Computed values

SnZn4SeTe4 (P4mm, #99)
functional: DFT (PBE)
energy of formation: -0.03 eV/atom

VWHf2O8 (Cmmm, #65)
functional: DFT (PBEsol)
density of states within about 0.4 eV of the Fermi level: 0.496 states/eV per atom
spin polarisation near the Fermi level: 58.71 %
largest spin moment on one atom: 1.691 μB

Cs2PtI6 (Fm-3m), +0.8% biaxial strain in the (111) plane
functional: HSE06@PBE
calculated smallest direct gap: 1.330 eV
expt.: unstrained Cs2PtI6 (Fm-3m): optical gap 1.3 eV (powder, UV-vis-NIR with integrating sphere)

SnGe (Fmmm, #69), (001) in-plane biaxial strain of +4.5%
functional: WC
density of states within about 0.2 eV of the Fermi level: 0.548 states/eV per atom
mean Fermi velocity: 8.111 10⁵ m/s